Calculated properties

- orthorhombic tridymite (SiO2) (C2221): rigid-ion Morse (force field) volume 15.2 Å³/atom; vs expt.: volume = 15.08 Å³/atom (diffraction)
- cubic tungsten carbide: r²SCAN volume 10.4 Å³/atom; vs expt.: WC (P-6m2): volume = 10.32 Å³/atom (diffraction)
- Ga2Al3P5 (Cm): PBEsol volume 20.3 Å³/atom
- Sc4AlRu3 (Im-3m): PBE volume 17.2 Å³/atom
- Hf2GeSiO8 (I-4): MACE-MPA-0+D3(BJ) (machine-learned potential) volume 10.1 Å³/atom
- BaSrSi12 (Amm2): PET-MAD-S 1.6 (machine-learned potential) volume 19.6 Å³/atom
- MgZn2O3 (Immm): rigid-ion Morse (force field) volume 9.2 Å³/atom
- In4Y2ScAlN8 (P3m1): PET-OMat-S (machine-learned potential) volume 15.8 Å³/atom
- GeHf2SnSi2N8 (Pm): PBEsol volume 13.8 Å³/atom
- SiC (Cm): non-SCC DFTB (tight binding) (remark: doubtful: it relaxed to a cell whose proportions differ from the given one's by over 8%) volume 12.5 Å³/atom; vs expt.: SiC (24-layer polytype, R3m): volume = 10.37 Å³/atom (diffraction)
- Cu2InAlSe4 (P-3m1): PBE volume 24.9 Å³/atom
- MnCo2Ni (Pmm2): MEAM (force field) volume 11.3 Å³/atom
- Hf3Zr2C5 (Immm): PBEsol volume 12.5 Å³/atom
- In4Ga2AsP2Sb3 (P1): LDA volume 27.5 Å³/atom
- Ti2TaNiPd2Ge3 (Amm2): PBEsol volume 14.8 Å³/atom
- CdHg4Te5 (R3m): PET-MAD-S 1.6+D3(BJ) (machine-learned potential) volume 34.8 Å³/atom
- Ge2PBr (Pmn2_1): LDA volume 21.7 Å³/atom
- CoAu3 (Pm-3m): EAM (force field) (remark: not the ground state) volume 15.5 Å³/atom
- Sn3ZnO4 (Pm-3m): PBEsol volume 14.7 Å³/atom
- CdHgZn2S4 (P3m1): Stillinger-Weber (force field) volume 22.2 Å³/atom
- AuCuAl2 (P21/m): PET-MAD-S 1.6 (machine-learned potential) volume 15.6 Å³/atom
- rock-salt LuBi (Fm-3m): PBEsol volume 28.8 Å³/atom
- YLuZn17 (R3m): PET-OMat-S (machine-learned potential) volume 16.0 Å³/atom
- InB2N3 (Cm): PBE volume 11.1 Å³/atom
- L1₁-ordered PtCu: MACE-MPA-0 (machine-learned potential) volume 14.0 Å³/atom
- TiTaVMoSi8 (Pmm2): PET-MAD-S 1.6 (machine-learned potential) volume 13.8 Å³/atom
- ZrSeTe (P3m1): PBE+D3(BJ) volume 26.5 Å³/atom
- Ni3Cd2Sn2 (C2/m): PET-OMat-S (machine-learned potential) volume 18.1 Å³/atom
- TaNbW2Se6S2 (Pm): r2SCAN+D3(BJ) volume 20.7 Å³/atom
- V3Al3BiSb2 (C2): LDA volume 16.6 Å³/atom
- SnPb2CdZnSe5 (Cm): PBE volume 27.0 Å³/atom
- Si3Ge5 (P-43m): r²SCAN volume 21.7 Å³/atom